Relaxed structures from a DFT study of interstitial Ni in GeO2 (P3121)

They can include metastable forms and reference structures, such as a clean host or a free molecule. Learned potentials proposed many of the starting structures, and made any amorphous part.

A periodic cell (24 Ge, 1 Ni and 48 O atoms, charge +3, atomic moments summing to 1.2 μB), relaxed in DD-RSH-CAM with forces of up to 0.18 eV/Å left:
73
Lattice="-4.9875 -8.6387 0 -9.9751 0 0 0 0 -11.3487" pbc="T T T"
Ge -8.667 -6.23 -11.265
Ge -6.333 -1.921 -11.294
Ge -1.182 -1.985 -11.247
O -4.102 -4.594 -10.988
O -2.107 -0.505 -10.944
O -9.352 -4.727 -10.833
O -6.773 -0.359 -10.787
O -13.616 -7.2 -9.962
O -6.245 -3.051 -9.997
O -8.701 -7.245 -9.875
O -11.236 -2.959 -9.857
Ge -7.735 -8.569 -9.371
Ge -12.675 -8.542 -9.37
Ge -10.196 -4.272 -9.377
Ge -5.146 -4.218 -9.423
O -5.947 -5.669 -9.078
O -11.219 -5.546 -8.875
O -8.657 -1.234 -8.892
O -3.711 -1.208 -8.772
O -6.493 -8.194 -8.265
O -4.083 -3.827 -8.162
O -11.651 -8.139 -8.069
O -9.105 -3.843 -8.13
Ge -5.92 -6.682 -7.657
Ge -8.493 -2.335 -7.557
Ge -11.05 -6.621 -7.529
Ge -3.526 -2.335 -7.472
O -9.387 -6.816 -7.133
O -4.343 -6.922 -7.038
O -6.872 -2.6 -7.031
O -1.897 -2.584 -7.007
O -6.864 -6.016 -6.381
O -9.359 -1.754 -6.188
O -11.864 -6.053 -6.12
O -4.394 -1.832 -6.073
Ge -8.485 -6.162 -5.827
Ge -10.958 -2.05 -5.651
Ge -13.494 -6.329 -5.638
Ge -6.05 -2.029 -5.622
O -9.066 -4.684 -5.167
O -4.179 -4.825 -5.107
O -6.676 -0.521 -5.091
O -1.521 -0.489 -5.104
O -8.587 -7.268 -4.488
O -13.662 -7.411 -4.307
O -11.158 -3.123 -4.317
O -6.168 -3.085 -4.249
Ge -7.594 -8.529 -3.97
Ge -10.12 -4.412 -3.829
Ge -5.211 -4.428 -3.806
Ge -7.71 -0.097 -3.787
O -10.962 -5.84 -3.345
O -6.259 -5.72 -3.322
O -8.769 -1.345 -3.244
O -3.785 -1.049 -3.217
O -11.724 -8.317 -2.401
O -6.922 -8.168 -2.365
O -4.25 -4.19 -2.364
O -9.285 -3.958 -2.379
Ge -11.047 -6.815 -1.941
Ge -6.186 -6.641 -1.88
Ge -8.721 -2.41 -1.901
O -4.597 -6.936 -1.291
O -7.124 -2.613 -1.285
Ni -3.375 -0.482 -1.263
O -9.504 -7.222 -1.146
O -2.282 -2.598 -1.14
Ge -3.814 -3.371 -0.969
O -11.999 -5.981 -0.74
O -7.086 -6.01 -0.561
O -9.631 -1.712 -0.585
O -4.66 -1.897 -0.539
Ge -13.537 -6.336 -0.073

A periodic cell (24 Ge, 1 Ni and 48 O atoms, charge +2, atomic moments summing to 2 μB), relaxed in DD-RSH-CAM:
73
Lattice="-4.9875 -8.6387 0 -9.9751 0 0 0 0 -11.3487" pbc="T T T"
Ge -6.051 -1.971 -11.325
O -9.09 -4.79 -10.774
O -4.208 -4.846 -10.78
O -1.714 -0.511 -10.778
Ni -10.647 -7.307 -10.583
O -6.601 -0.426 -10.619
O -8.673 -7.414 -10.074
O -13.789 -7.485 -10.036
O -11.163 -3.129 -10.022
O -6.212 -3.084 -10.03
Ge -10.124 -4.36 -9.451
Ge -5.229 -4.378 -9.455
Ge -7.848 -0.11 -9.373
Ge -2.692 -0.098 -9.432
O -10.988 -5.863 -9.075
O -6.268 -5.657 -8.946
O -8.786 -1.439 -8.909
O -3.778 -1.317 -8.915
O -11.791 -8.19 -8.117
O -6.746 -8.22 -8.098
O -4.258 -3.922 -8.112
O -9.289 -3.976 -8.007
Ge -6.183 -6.687 -7.551
Ge -3.69 -2.394 -7.552
Ge -11.153 -6.706 -7.506
Ge -8.686 -2.444 -7.486
O -9.554 -6.927 -6.951
O -4.562 -6.896 -7.014
O -7.053 -2.599 -7.004
O -2.071 -2.588 -7.012
O -12.063 -5.924 -6.297
O -7.07 -6.039 -6.231
O -9.567 -1.725 -6.209
O -4.567 -1.722 -6.236
Ge -3.694 -6.195 -5.7
Ge -6.179 -1.915 -5.682
Ge -1.218 -1.915 -5.675
Ge -8.666 -6.244 -5.627
O -4.28 -4.662 -5.194
O -6.783 -0.368 -5.212
O -1.811 -0.377 -5.172
O -9.268 -4.704 -5.139
O -13.694 -7.242 -4.327
O -11.255 -2.951 -4.293
O -6.273 -2.944 -4.301
O -8.746 -7.259 -4.223
Ge -12.706 -8.563 -3.83
Ge -7.729 -8.589 -3.788
Ge -10.191 -4.195 -3.778
Ge -5.225 -4.218 -3.819
O -6.192 -5.565 -3.334
O -11.181 -5.494 -3.19
O -8.707 -1.198 -3.24
O -3.72 -1.236 -3.214
O -6.706 -8.158 -2.46
O -11.675 -8.143 -2.493
O -9.171 -3.8 -2.446
O -4.253 -3.826 -2.446
Ge -6.004 -6.661 -2.036
Ge -11.089 -6.639 -1.952
Ge -8.582 -2.273 -1.905
Ge -3.594 -2.334 -1.897
O -4.393 -6.896 -1.47
O -1.989 -2.629 -1.34
O -6.967 -2.446 -1.338
O -9.589 -6.951 -1.084
O -6.816 -6.034 -0.615
O -9.459 -1.719 -0.525
O -4.45 -1.698 -0.522
O -11.95 -6.313 -0.417
Ge -3.687 -6.369 0.001
Ge -8.372 -6.228 -0.018
Ge -11.071 -2.013 -0.002

A periodic cell (24 Ge, 1 Ni and 48 O atoms, charge +1, atomic moments summing to 1 μB), relaxed in DD-RSH-CAM:
73
Lattice="-4.9875 -8.6387 0 -9.9751 0 0 0 0 -11.3487" pbc="T T T"
Ge -6.092 -2.01 -11.347
O -4.2 -4.836 -10.79
O -9.067 -4.722 -10.762
O -1.705 -0.496 -10.789
O -6.703 -0.496 -10.72
Ni -10.765 -7.27 -10.403
O -8.687 -7.401 -10.089
O -13.821 -7.466 -10.046
O -11.168 -3.1 -10.018
O -6.199 -3.09 -10.018
Ge -5.196 -4.365 -9.453
Ge -2.693 -0.048 -9.46
Ge -10.112 -4.32 -9.445
Ge -7.824 -0.076 -9.424
O -11.055 -5.735 -9.03
O -6.236 -5.622 -8.911
O -8.769 -1.401 -8.908
O -3.751 -1.288 -8.915
O -11.853 -8.161 -8.092
O -6.741 -8.198 -8.111
O -4.209 -3.894 -8.122
O -9.266 -3.94 -7.998
Ge -3.638 -2.369 -7.564
Ge -11.166 -6.677 -7.539
Ge -6.163 -6.678 -7.547
Ge -8.639 -2.409 -7.499
O -9.562 -6.934 -6.998
O -4.55 -6.898 -6.997
O -7.007 -2.582 -7.005
O -2.018 -2.572 -7.026
O -12.043 -5.931 -6.273
O -7.072 -6.042 -6.232
O -9.516 -1.714 -6.198
O -4.515 -1.729 -6.228
Ge -8.676 -6.277 -5.664
Ge -3.668 -6.22 -5.678
Ge -6.127 -1.928 -5.668
Ge -1.168 -1.915 -5.674
O -6.719 -0.396 -5.15
O -1.78 -0.392 -5.156
O -9.295 -4.763 -5.128
O -4.277 -4.703 -5.147
O -13.67 -7.29 -4.33
O -8.767 -7.337 -4.309
O -11.244 -2.967 -4.312
O -6.251 -2.974 -4.303
Ge -12.67 -8.583 -3.795
Ge -7.735 -8.615 -3.791
Ge -10.235 -4.252 -3.78
Ge -5.238 -4.264 -3.784
O -6.226 -5.573 -3.261
O -11.285 -5.493 -3.185
O -3.726 -1.272 -3.23
O -8.687 -1.216 -3.226
O -6.729 -8.18 -2.454
O -11.657 -8.144 -2.46
O -9.207 -3.827 -2.461
O -4.245 -3.856 -2.433
Ge -6.062 -6.68 -1.96
Ge -11.078 -6.626 -1.92
Ge -3.61 -2.352 -1.894
Ge -8.59 -2.321 -1.911
O -4.423 -6.903 -1.462
O -9.448 -6.774 -1.367
O -6.985 -2.581 -1.347
O -2.003 -2.621 -1.336
O -6.87 -6.065 -0.551
O -9.468 -1.73 -0.547
O -4.49 -1.715 -0.544
O -11.949 -6.251 -0.429
Ge -3.671 -6.36 -0.015
Ge -8.49 -6.221 -0.035
Ge -11.077 -2.002 -0.005

A periodic cell (24 Ge, 1 Ni and 48 O atoms, charge -1, atomic moments summing to 1 μB), relaxed in DD-RSH-CAM with forces of up to 0.11 eV/Å left:
73
Lattice="-4.9875 -8.6387 0 -9.9751 0 0 0 0 -11.3487" pbc="T T T"
Ge -11.112 -2.001 -11.342
Ge -6.156 -1.903 -11.291
Ni -10.716 -7.115 -10.801
O -4.4 -4.791 -10.804
O -8.905 -4.635 -10.774
O -1.715 -0.499 -10.767
O -6.772 -0.377 -10.699
O -8.73 -7.387 -10.091
O -13.9 -7.392 -10.013
O -11.151 -3.111 -10.02
O -6.254 -2.93 -9.91
Ge -7.699 -8.602 -9.47
Ge -10.043 -4.341 -9.535
Ge -12.882 -8.625 -9.409
Ge -5.294 -4.285 -9.436
O -11.039 -5.717 -9.08
O -8.773 -1.362 -8.882
O -3.707 -1.251 -8.882
O -6.322 -5.513 -8.821
O -6.704 -8.153 -8.125
O -11.879 -8.109 -8.096
O -4.229 -3.861 -8.135
O -9.26 -3.934 -8.042
Ge -11.145 -6.629 -7.598
Ge -3.619 -2.355 -7.565
Ge -6.144 -6.641 -7.536
Ge -8.623 -2.422 -7.517
O -9.553 -6.913 -7.04
O -4.523 -6.857 -6.988
O -6.994 -2.592 -7
O -2.012 -2.612 -7.009
O -12.013 -5.885 -6.309
O -7.05 -6.069 -6.191
O -9.488 -1.806 -6.168
O -4.512 -1.752 -6.218
Ge -8.663 -6.349 -5.668
Ge -3.615 -6.205 -5.666
Ge -11.109 -2.045 -5.633
Ge -6.119 -1.963 -5.643
O -9.233 -4.851 -5.064
O -4.287 -4.726 -5.1
O -1.726 -0.531 -5.095
O -6.705 -0.433 -5.142
O -8.81 -7.591 -4.505
O -13.559 -7.264 -4.323
O -11.215 -3.143 -4.32
O -6.251 -3.04 -4.303
Ge -2.758 -0.077 -3.777
Ge -12.544 -8.53 -3.731
Ge -10.193 -4.396 -3.691
Ge -5.279 -4.349 -3.731
O -6.289 -5.644 -3.235
O -3.766 -1.367 -3.226
O -8.641 -1.135 -3.211
O -11.191 -5.609 -3.031
O -6.728 -8.284 -2.465
O -11.457 -8.192 -2.458
O -9.179 -3.759 -2.454
O -4.333 -3.898 -2.357
O -8.871 -6.567 -2.006
Ge -6.276 -6.723 -1.868
Ge -8.608 -2.249 -1.906
Ge -3.684 -2.39 -1.844
Ge -10.709 -6.745 -1.741
O -4.618 -6.946 -1.409
O -2.066 -2.611 -1.312
O -7.01 -2.497 -1.305
O -9.518 -1.686 -0.553
O -12.146 -6.106 -0.504
O -4.542 -1.704 -0.503
O -6.949 -6.178 -0.385
Ge -8.705 -6.233 -0.232
Ge -3.789 -6.303 -0.051

A periodic cell (24 Ge, 1 Ni and 48 O atoms, charge -2), relaxed in DD-RSH-CAM with forces of up to 0.26 eV/Å left:
73
Lattice="-4.9875 -8.6387 0 -9.9751 0 0 0 0 -11.3487" pbc="T T T"
O -4.217 -4.89 -10.926
Ge -1.155 -1.912 -10.943
O -6.64 -0.466 -10.778
O -1.984 -0.417 -10.787
O -6.202 -3.103 -10.153
O -13.651 -7.4 -10.048
O -8.777 -7.257 -10.02
Ge -5.216 -4.387 -9.613
Ge -12.601 -8.635 -9.449
Ge -7.871 -8.589 -9.401
Ge -10.384 -4.141 -9.407
O -11.009 -2.444 -9.276
O -6.214 -5.674 -9.042
O -8.617 -1.252 -8.869
O -3.886 -1.231 -8.842
O -11.474 -5.334 -8.666
O -4.334 -3.903 -8.2
O -11.649 -8.082 -8.12
O -6.881 -8.127 -8.057
O -9.191 -3.954 -8.093
Ge -6.18 -6.623 -7.606
Ge -8.685 -2.401 -7.585
Ge -3.755 -2.404 -7.579
Ge -11.179 -6.54 -7.502
O -4.579 -6.89 -7.014
O -9.541 -6.711 -6.981
O -2.203 -2.775 -6.95
O -7.079 -2.603 -6.993
O -7.009 -5.884 -6.282
O -9.621 -1.771 -6.264
O -4.623 -1.765 -6.232
O -12.045 -6.151 -6.055
Ge -8.602 -6.109 -5.665
Ge -1.262 -2.028 -5.727
Ge -3.732 -6.265 -5.641
Ge -6.213 -2.007 -5.633
O -1.92 -0.507 -5.3
O -4.303 -4.737 -5.124
O -6.884 -0.499 -5.139
O -9.131 -4.622 -4.955
O -8.637 -7.208 -4.358
O -11.318 -3.09 -4.359
O -13.842 -7.378 -4.325
O -6.35 -3.106 -4.322
Ge -2.85 -0.033 -3.903
Ge -7.82 -0.007 -3.787
Ge -10.264 -4.268 -3.701
Ge -5.21 -4.257 -3.706
O -4.048 -1.131 -3.41
O -11.087 -5.69 -3.196
O -6.155 -5.621 -3.198
O -8.881 -1.231 -3.205
O -6.58 -8.313 -2.752
O -11.757 -8.269 -2.478
O -4.201 -3.756 -2.451
O -9.575 -3.641 -2.226
Ge -5.912 -6.898 -2.062
Ge -3.316 -2.195 -2.011
Ge -10.976 -6.855 -1.912
Ge -8.785 -2.143 -1.741
O -4.266 -7.032 -1.52
O -9.361 -7.196 -1.444
O -7.145 -2.431 -1.361
O -6.679 -6.665 -0.551
O -4.465 -1.737 -0.629
O -11.839 -6.236 -0.543
O -11.71 -3.321 -0.377
O -9.614 -1.445 -0.403
Ni -10.146 -4.22 -0.289
Ge -8.354 -6.487 -0.182
O -8.502 -4.827 -0.156
Ge -13.507 -6.381 -0.088
Ge -6.047 -1.958 -0.103

A periodic cell (24 Ge and 48 O atoms), relaxed in DD-RSH-CAM with forces of up to 0.11 eV/Å left:
72
Lattice="-4.9875 -8.6387 0 -9.9751 0 0 0 0 -11.3487" pbc="T T T"
O -9.169 -4.817 -10.8
O -4.19 -4.812 -10.803
O -6.676 -0.496 -10.807
O -1.697 -0.497 -10.807
O -13.661 -7.398 -10.047
O -8.68 -7.413 -10.044
O -11.171 -3.083 -10.046
O -6.187 -3.088 -10.04
Ge -10.176 -4.363 -9.479
Ge -5.212 -4.388 -9.482
Ge -2.712 -0.072 -9.484
Ge -7.679 -0.041 -9.482
O -6.243 -5.663 -8.955
O -3.742 -1.347 -8.953
O -11.21 -5.619 -8.927
O -8.714 -1.297 -8.931
O -11.712 -8.208 -8.125
O -6.758 -8.241 -8.115
O -9.218 -3.886 -8.126
O -4.269 -3.925 -8.111
Ge -11.141 -6.683 -7.573
Ge -6.166 -6.713 -7.586
Ge -8.645 -2.361 -7.578
Ge -3.671 -2.398 -7.585
O -9.535 -6.902 -7.008
O -4.554 -6.911 -7.021
O -7.039 -2.581 -7.01
O -2.06 -2.617 -7.024
O -7.035 -6.044 -6.255
O -9.543 -1.719 -6.253
O -4.542 -1.728 -6.255
O -12.036 -6.039 -6.249
Ge -8.646 -6.237 -5.689
Ge -3.676 -6.244 -5.698
Ge -6.154 -1.919 -5.69
Ge -1.183 -1.933 -5.708
O -9.243 -4.711 -5.158
O -4.265 -4.715 -5.166
O -6.745 -0.39 -5.162
O -1.803 -0.405 -5.211
O -13.725 -7.302 -4.335
O -8.72 -7.289 -4.324
O -11.223 -2.97 -4.329
O -6.235 -2.972 -4.324
Ge -12.686 -8.566 -3.8
Ge -7.694 -8.572 -3.815
Ge -10.194 -4.244 -3.798
Ge -5.206 -4.249 -3.796
O -11.176 -5.538 -3.232
O -6.188 -5.543 -3.23
O -8.677 -1.223 -3.233
O -3.691 -1.218 -3.232
O -6.663 -8.152 -2.498
O -11.675 -8.134 -2.472
O -9.181 -3.815 -2.47
O -4.187 -3.817 -2.474
Ge -6.045 -6.654 -1.921
Ge -11.035 -6.639 -1.915
Ge -8.536 -2.322 -1.915
Ge -3.551 -2.319 -1.917
O -9.417 -6.898 -1.383
O -4.423 -6.898 -1.392
O -6.922 -2.589 -1.379
O -1.933 -2.581 -1.391
O -6.922 -6.081 -0.551
O -11.909 -6.053 -0.545
O -9.412 -1.737 -0.545
O -4.428 -1.735 -0.547
Ge -13.53 -6.305 -0.024
Ge -8.541 -6.314 -0.016
Ge -11.034 -1.99 -0.023
Ge -6.045 -1.994 -0.016

A periodic cell (24 Ge, 1 Ni and 48 O atoms, charge -2), relaxed in HSE06 with forces of up to 0.19 eV/Å left:
73
Lattice="-4.9875 -8.6387 0 -9.9751 0 0 0 0 -11.3487" pbc="T T T"
O -8.36 -4.717 -11.169
Ge -11.107 -1.966 -11.059
O -4.261 -4.808 -10.931
O -6.679 -0.387 -10.861
O -1.988 -0.448 -10.88
O -13.778 -7.379 -10.026
O -8.804 -7.303 -9.961
O -6.247 -3.006 -10.02
Ge -5.285 -4.384 -9.57
Ge -12.664 -8.627 -9.486
Ge -10.412 -4.166 -9.438
Ge -2.867 -0.042 -9.425
O -11.094 -2.476 -9.336
O -6.308 -5.714 -9.059
O -8.676 -1.309 -8.956
O -11.53 -5.391 -8.752
O -3.919 -1.313 -8.847
O -6.806 -8.267 -8.064
O -11.688 -8.151 -8.104
O -9.204 -4.022 -8.102
O -4.342 -4.008 -8.127
Ge -6.17 -6.699 -7.615
Ge -8.676 -2.431 -7.612
Ge -11.195 -6.574 -7.524
Ge -3.742 -2.473 -7.54
O -4.515 -6.915 -7.065
O -9.516 -6.787 -7.053
O -7.036 -2.65 -7.031
O -2.162 -2.867 -6.901
O -6.982 -5.93 -6.254
O -9.587 -1.725 -6.273
O -4.576 -1.758 -6.172
O -12.006 -6.075 -6.039
Ge -8.631 -6.116 -5.694
Ge -1.246 -1.976 -5.705
Ge -3.732 -6.218 -5.649
Ge -6.222 -1.97 -5.633
O -1.955 -0.419 -5.359
O -4.359 -4.667 -5.165
O -6.883 -0.394 -5.234
O -9.223 -4.569 -5.093
O -13.867 -7.314 -4.279
O -8.753 -7.167 -4.31
O -6.428 -3.038 -4.262
O -11.293 -2.942 -4.223
Ge -2.909 -0.019 -3.91
Ge -12.774 -8.603 -3.794
Ge -10.263 -4.254 -3.703
Ge -5.262 -4.231 -3.685
O -4.095 -1.168 -3.417
O -8.821 -1.281 -3.276
O -11.202 -5.639 -3.197
O -6.278 -5.604 -3.22
O -6.598 -8.364 -2.733
O -11.661 -8.281 -2.48
O -4.213 -3.807 -2.397
O -9.384 -3.789 -2.228
Ge -5.934 -6.893 -2.077
Ge -3.287 -2.222 -1.984
Ge -10.973 -6.791 -1.872
Ge -8.693 -2.197 -1.778
O -4.232 -6.989 -1.599
O -9.293 -7.018 -1.44
O -7.026 -2.506 -1.398
O -6.614 -6.617 -0.496
O -11.651 -3.416 -0.523
O -4.395 -1.71 -0.548
O -9.59 -1.387 -0.508
O -11.837 -6.239 -0.443
Ni -10.03 -4.243 -0.229
Ge -8.304 -6.411 -0.068
Ge -13.56 -6.342 -0.086
Ge -6.018 -1.934 -0.066

A periodic cell (24 Ge, 1 Ni and 48 O atoms), relaxed in HSE06:
73
Lattice="-4.9875 -8.6387 0 -9.9751 0 0 0 0 -11.3487" pbc="T T T"
Ge -3.619 -6.171 -11.3
O -1.576 -0.263 -10.957
O -9.237 -4.656 -10.883
O -6.782 -0.324 -10.876
O -4.2 -4.599 -10.796
O -8.736 -7.269 -9.974
O -11.221 -2.924 -9.964
O -6.315 -2.915 -9.972
O -13.774 -7.248 -9.919
Ge -7.641 -8.591 -9.598
Ge -12.767 -8.61 -9.476
Ge -10.223 -4.265 -9.484
Ge -5.203 -4.154 -9.408
O -3.526 -1.426 -9.316
O -11.236 -5.611 -8.978
O -6.221 -5.517 -8.962
O -8.791 -1.302 -8.958
O -6.713 -8.18 -8.151
O -11.757 -8.219 -8.084
O -9.225 -3.941 -8.077
O -4.292 -3.667 -8.01
Ge -11.166 -6.654 -7.583
Ge -6.085 -6.635 -7.627
Ge -8.623 -2.372 -7.571
Ge -3.631 -2.049 -7.619
O -4.443 -6.882 -7.069
O -6.973 -2.638 -7.051
O -1.989 -2.545 -7.093
O -9.516 -7.065 -6.973
Ni -4.446 -0.308 -6.484
O -11.955 -5.974 -6.176
O -6.967 -5.99 -6.238
O -9.444 -1.71 -6.169
O -4.489 -1.965 -5.781
Ge -8.579 -6.249 -5.652
Ge -3.646 -6.212 -5.654
Ge -1.149 -1.928 -5.701
Ge -6.238 -2.072 -5.562
O -9.296 -4.724 -5.221
O -4.315 -4.691 -5.135
O -6.785 -0.443 -5.132
O -1.705 -0.354 -5.139
O -13.775 -7.286 -4.273
O -8.749 -7.324 -4.272
O -11.287 -2.989 -4.299
O -6.512 -3.157 -4.209
Ge -12.77 -8.621 -3.759
Ge -10.27 -4.318 -3.804
Ge -5.314 -4.353 -3.73
Ge -2.711 -0.006 -3.741
O -6.28 -5.734 -3.271
O -11.298 -5.64 -3.289
O -8.82 -1.31 -3.285
O -3.783 -1.283 -3.234
O -11.764 -8.236 -2.37
O -9.217 -3.961 -2.443
O -4.296 -3.922 -2.364
O -6.701 -8.294 -2.342
Ge -11.132 -6.678 -1.876
Ge -8.593 -2.406 -1.93
Ge -3.636 -2.373 -1.87
Ge -6.092 -6.733 -1.84
O -9.459 -6.912 -1.401
O -6.93 -2.603 -1.424
O -1.976 -2.63 -1.371
O -4.424 -6.886 -1.343
O -11.932 -5.968 -0.481
O -6.948 -5.992 -0.502
O -9.401 -1.739 -0.528
O -4.488 -1.625 -0.536
Ge -8.616 -6.214 -0.026
Ge -11.07 -1.899 -0.034
Ge -6.139 -1.88 -0.028

A periodic cell (24 Ge, 1 Ni and 48 O atoms, charge +4, atomic moments summing to 2 μB), relaxed in HSE06 with forces of up to 0.11 eV/Å left:
73
Lattice="-4.9875 -8.6387 0 -9.9751 0 0 0 0 -11.3487" pbc="T T T"
Ge -6.057 -2.073 -11.253
Ge -11.061 -1.956 -11.272
Ge -8.643 -6.282 -11.238
O -9.277 -4.723 -10.808
O -4.295 -4.464 -10.786
O -6.681 -0.457 -10.801
O -1.753 -0.399 -10.826
O -13.254 -7.236 -10.222
O -8.828 -7.394 -9.911
O -11.31 -3.042 -9.917
O -6.364 -3.009 -9.818
Ge -10.251 -4.327 -9.388
Ge -2.774 -0.074 -9.425
Ge -5.32 -4.346 -9.327
Ge -7.658 -0.09 -9.324
O -11.221 -5.749 -8.978
O -3.828 -1.392 -8.957
O -6.31 -5.726 -8.932
O -8.785 -1.328 -8.91
O -11.674 -8.304 -7.957
O -6.765 -8.329 -8.025
O -9.25 -3.958 -7.99
O -4.285 -4 -7.97
Ge -6.136 -6.781 -7.523
Ge -11.094 -6.704 -7.503
Ge -8.617 -2.399 -7.491
Ge -3.634 -2.423 -7.547
O -4.445 -6.939 -7.077
O -1.956 -2.663 -7.085
O -6.965 -2.648 -6.97
O -9.455 -6.966 -6.914
O -6.918 -6.136 -6.053
O -11.941 -6.006 -6.142
O -4.42 -1.724 -6.131
O -9.459 -1.635 -6.146
Ge -3.631 -6.271 -5.669
Ge -8.607 -6.127 -5.664
Ge -1.167 -1.879 -5.746
Ge -6.078 -1.937 -5.633
O -1.889 -0.325 -5.267
O -4.198 -4.712 -5.068
O -9.093 -4.56 -5.118
O -6.665 -0.363 -5.096
O -13.785 -7.326 -4.261
O -11.272 -2.834 -4.255
O -6.215 -2.941 -4.169
O -8.9 -7.297 -4.067
Ge -5.317 -4.369 -3.792
Ge -10.176 -4.1 -3.795
Ge -2.764 -0.121 -3.802
Ge -7.775 -0.018 -3.789
O -11.094 -5.572 -3.388
O -6.392 -5.625 -3.25
O -3.88 -1.346 -3.235
O -8.752 -1.27 -3.108
Ge -10.253 -6.984 -2.841
O -11.604 -8.093 -2.477
O -6.807 -8.335 -2.391
O -9.207 -3.917 -2.351
O -4.221 -4.004 -2.23
Ge -6.227 -6.765 -1.919
Ge -8.553 -2.402 -1.771
Ge -3.566 -2.301 -1.801
O -4.525 -6.784 -1.419
O -1.923 -2.626 -1.356
O -6.872 -2.66 -1.335
O -9.75 -7.047 -1.136
Ge -3.889 -5.257 -0.892
O -12.079 -5.599 -0.848
O -7.05 -6.06 -0.551
Ni -11.704 -7.439 -0.494
O -9.384 -1.725 -0.382
O -4.433 -1.678 -0.431

A periodic cell (24 Ge, 1 Ni and 48 O atoms, charge +3, atomic moments summing to 2.8 μB), relaxed in HSE06 with forces of up to 0.13 eV/Å left:
73
Lattice="-4.9875 -8.6387 0 -9.9751 0 0 0 0 -11.3487" pbc="T T T"
Ge -8.613 -6.187 -11.3
Ge -6.349 -1.9 -11.291
Ge -1.155 -1.943 -11.258
O -4.132 -4.601 -10.978
O -2.096 -0.438 -10.963
O -9.353 -4.663 -10.909
O -6.781 -0.292 -10.813
O -13.711 -7.211 -9.888
O -8.735 -7.192 -9.87
O -11.274 -2.957 -9.861
O -6.339 -3.028 -9.945
Ge -7.774 -8.555 -9.359
Ge -10.213 -4.298 -9.399
Ge -5.207 -4.229 -9.41
Ge -12.704 -8.563 -9.343
O -6.065 -5.692 -9.069
O -11.258 -5.611 -8.927
O -8.701 -1.309 -8.942
O -3.79 -1.245 -8.846
O -6.537 -8.261 -8.172
O -9.09 -3.951 -8.106
O -4.088 -3.897 -8.138
O -11.636 -8.237 -8.01
Ge -5.925 -6.706 -7.617
Ge -8.475 -2.397 -7.564
Ge -11.017 -6.666 -7.535
Ge -3.513 -2.353 -7.499
O -4.285 -6.962 -7.08
O -9.325 -6.892 -7.135
O -6.799 -2.632 -7.087
O -1.837 -2.612 -7.084
O -6.806 -5.987 -6.275
O -11.802 -6.009 -6.112
O -9.295 -1.761 -6.148
O -4.322 -1.763 -6.055
Ge -8.48 -6.159 -5.791
Ge -13.468 -6.292 -5.651
Ge -10.951 -2.033 -5.668
Ge -6.023 -1.98 -5.646
O -4.165 -4.737 -5.186
O -9.096 -4.637 -5.19
O -1.56 -0.429 -5.183
O -6.64 -0.425 -5.132
O -8.672 -7.25 -4.4
O -13.68 -7.336 -4.251
O -11.236 -3.07 -4.278
O -6.196 -3.02 -4.229
Ge -7.639 -8.554 -3.966
Ge -10.18 -4.399 -3.825
Ge -5.222 -4.408 -3.842
Ge -7.711 -0.073 -3.792
O -6.268 -5.749 -3.375
O -11.077 -5.83 -3.348
O -8.81 -1.359 -3.321
O -3.829 -1.059 -3.098
O -6.887 -8.227 -2.352
O -4.222 -4.247 -2.378
O -11.712 -8.381 -2.346
O -9.325 -3.991 -2.337
Ge -11.046 -6.826 -1.92
Ge -6.129 -6.667 -1.899
Ge -8.715 -2.408 -1.926
O -4.524 -7.044 -1.312
O -7.087 -2.654 -1.32
Ni -3.375 -0.473 -1.287
O -9.43 -7.221 -1.203
O -2.24 -2.572 -1.208
Ge -3.796 -3.363 -0.986
O -11.942 -5.976 -0.643
O -6.986 -5.943 -0.551
O -9.574 -1.622 -0.583
O -4.629 -1.87 -0.484
Ge -13.533 -6.358 -0.035

A periodic cell (24 Ge and 48 O atoms), relaxed in HSE06 with forces of up to 0.16 eV/Å left:
72
Lattice="-4.9875 -8.6387 0 -9.9751 0 0 0 0 -11.3487" pbc="T T T"
O -9.214 -4.712 -10.852
O -4.242 -4.697 -10.856
O -6.718 -0.379 -10.858
O -1.747 -0.388 -10.871
O -13.76 -7.318 -9.979
O -8.788 -7.344 -9.974
O -11.258 -2.999 -9.974
O -6.289 -3.003 -9.968
Ge -10.228 -4.324 -9.471
Ge -5.259 -4.33 -9.469
Ge -7.739 -0.002 -9.477
Ge -2.755 -0.021 -9.478
O -11.262 -5.652 -8.98
O -6.294 -5.656 -8.978
O -3.782 -1.352 -8.984
O -8.77 -1.333 -8.991
O -11.74 -8.26 -8.072
O -6.739 -8.276 -8.085
O -4.263 -3.954 -8.069
O -9.235 -3.939 -8.072
Ge -11.105 -6.703 -7.58
Ge -6.119 -6.715 -7.584
Ge -8.605 -2.378 -7.586
Ge -3.619 -2.399 -7.58
O -9.446 -6.945 -7.071
O -4.454 -6.939 -7.087
O -6.944 -2.607 -7.079
O -1.957 -2.639 -7.08
O -11.942 -6.01 -6.198
O -6.948 -6.036 -6.19
O -9.444 -1.685 -6.204
O -4.446 -1.7 -6.195
Ge -8.61 -6.256 -5.686
Ge -3.628 -6.249 -5.696
Ge -6.11 -1.921 -5.692
Ge -1.128 -1.936 -5.697
O -9.24 -4.695 -5.195
O -4.261 -4.694 -5.196
O -6.732 -0.36 -5.193
O -1.78 -0.382 -5.213
O -13.772 -7.308 -4.301
O -8.776 -7.303 -4.281
O -11.263 -2.979 -4.289
O -6.281 -2.973 -4.293
Ge -12.731 -8.628 -3.802
Ge -7.739 -8.631 -3.799
Ge -10.234 -4.31 -3.796
Ge -5.255 -4.305 -3.799
O -11.268 -5.633 -3.298
O -6.298 -5.614 -3.287
O -8.764 -1.325 -3.311
O -3.788 -1.304 -3.28
O -11.731 -8.25 -2.407
O -6.695 -8.256 -2.434
O -9.219 -3.936 -2.411
O -4.232 -3.936 -2.418
Ge -11.092 -6.697 -1.91
Ge -6.099 -6.694 -1.911
Ge -8.587 -2.38 -1.915
Ge -3.61 -2.38 -1.902
O -9.429 -6.94 -1.412
O -4.432 -6.912 -1.419
O -6.924 -2.612 -1.411
O -1.942 -2.628 -1.41
O -11.918 -6.019 -0.511
O -6.933 -6.049 -0.506
O -9.422 -1.703 -0.521
O -4.434 -1.716 -0.498
Ge -8.6 -6.274 -0.01
Ge -3.608 -6.249 -0.016
Ge -11.084 -1.943 -0.021
Ge -6.102 -1.942 -0.009
